r2SCANh gives langbeinite-type Tl2Cd2(SO4)3 a calculated least direct gap of 5.93 eV. DFT-LDA predicts that LuNiSi3 in Cmmm, no. 65 has an energy of formation of -0.76 eV/atom. G0W0@r2SCAN, plus r2SCAN's shift by spin-orbit coupling gives CsGeB3O7 in Pna2_1, no. 33 (on the r2SCAN structure) a calculated band gap of 8.32 eV. When it is measured, the band gap is 5.76 eV. AM05 gives tetradymite-type Sb2Te2Se a volume of 30.6 Å³/atom. As measured, it has a volume of 30.32 Å³/atom (302 K, diffraction).